DFT results

formula & symmetry & system & experimental value & method & remark & result \\
\hline
rhombohedral ZnAlSbS & R3m, No. 160 & - & - & GGA-PBEsol & - & elastic stiffness constant C44 25.95 GPa; Voigt-Reuss-Hill Poisson ratio ν_VRH 0.289; polycrystalline longitudinal sound velocity 4.732 km/s; S-wave velocity of the polycrystalline material 2.577 km/s; Debye temperature from elastic constants 296.0 K \\
Li6AsSb & P-6m2 & - & - & PET-OMAD-S (machine-learned potential) & - & B_0 31 GPa \\
purple plague (AuAl2) & - & biaxial ε_∥ = +1.2%, (001) plane & - & EAM (force field) & without LO-TO splitting & highest optical phonon frequency at Γ 211 cm-1 \\
Ta3TiC2 & Pm & - & - & PET-OMAD-S (machine-learned potential) & - & min. optical phonon freq. at Γ (imag. as negative) 132.4 cm-1 \\
WAlO4 & Cmmm & - & WAlO4 (C2/m): volume 9.78 Å³/atom (diffraction) & GGA-PBEsol & - & volume per atom 9.9 Å³ per atom \\
monoclinic ordered Mg0.5Cd0.5S0.25Te0.75 & Cm, No. 8 & external pressure of 1.5 GPa & - & r²SCAN & - & cell length a 14.70 angstrom; b-axis length 4.423 angstrom; length of lattice vector c 7.640 angstrom; D_calc 4.679 g/cm³; mean distance to the closest neighbouring atom 2.631 angstrom; minimum distance from Mg to its nearest neighbors 2.507 angstrom \\
tetragonal Ta2MoIr & P4/mmm, No. 123 & - & - & PET-OMat-S (machine-learned potential) & without LO-TO splitting & highest optical phonon frequency at Γ 233 cm-1 \\
tetragonal LaCu2BiO2Se2 & P4mm, No. 99 & biaxial ε_∥ = +0.5%, (100) plane & - & r²SCAN+D3(BJ) & - & volume per atom 17.5 Å³ per atom \\